Computed values

Task: estimate the DFT-PBEsol result for ThZn2 (P6/mmm).
Answer: volume 20.6 Å³/atom
In the lab, ThZn2 (P6/mmm) shows a volume of 21.23 Å³/atom (diffraction).

Q: What does DFT-PBE give for cubic perovskite SnSrO3?
A: The volume is 13.8 Å³/atom.
In experiments on SnSrO3 (Pnma), the volume is 13.13 Å³/atom (diffraction).